Calculated properties

Al<sub>2</sub>CoRh in #123, P4/mmm ordering, 67% unlike pairs by DFT (PBEsol) => cell volume per atom 12.3 A^3/atom
CO2 in Pbcn, at 4.5 GPa by HSE06+D3 => cell volume per atom 11.8 A^3/atom; vs measured: CO2 (Pa-3) at ambient pressure: volume = 14.82 Å³/atom (150 K, diffraction)
RhCaN in #131 by TPSS => cell volume per atom 16.3 A^3/atom
In<sub>2</sub>AuPd<sub>2</sub>Co in #115 by DFT (r2SCAN) => cell volume per atom 17.5 A^3/atom
CuNi3Au3In3 in P3m1 by DFT (PBEsol) => cell volume per atom 16.5 A^3/atom
CuTa<sub>9</sub> in #65, P = 1.5 GPa by EAM (force field) => cell volume per atom 17.4 A^3/atom
LiBGeS<sub>4</sub> in #5 by DFT (r2SCAN) => cell volume per atom 21.2 A^3/atom
Fe<sub>4</sub>C<sub>2</sub>AsSe in #187 by DFT (PBEsol) => cell volume per atom 10.7 A^3/atom
SiH<sub>8</sub> in #119, P = 0.5 GPa by vdW-DF-C09 => cell volume per atom 10.2 A^3/atom
PdNiSi in P4/nmm by DFT (PBEsol) => cell volume per atom 12.4 A^3/atom
monoclinic HfO<sub>2</sub>, ε<sub>biax</sub> = -0.75% in the (001) plane by DFT (PBEsol) => cell volume per atom 11.2 A^3/atom; vs measured: unstrained HfO2 (P21/c): volume = 11.53 Å³/atom (diffraction)
Ti<sub>2</sub>Mg<sub>2</sub>SrO<sub>7</sub> in #8 by hybrid DFT (HSE06) => cell volume per atom 11.1 A^3/atom